Calculated properties

formula & symmetry & case & method & remark & result & expt. \\
\hline
HfSn$_{2}$Te$_{8}$Zr & - & atomically thin sheet & PBEsol & - & density of states within about 0.2 eV of the Fermi level 0.337 states/eV per atom & - \\
Co$_{2}$B (dicobalt boride) & I4/mcm & - & PBEsol & - & volume 8.4 Å³/atom & volume = 8.85 Å³/atom (diffraction) \\
GeO$_{6}$SiZr & P2 & - & r²SCAN & doubtful & hole mass (harmonic mean over directions) 2.628 m_e & - \\
Ca$_{3}$MnO$_{6}$Rh & C2/c & - & PBE+U & - & lattice constant a 9.144 Å; lattice constant b 9.227 Å; lattice constant c 6.433 Å; β of the conventional cell 91.50 ° & - \\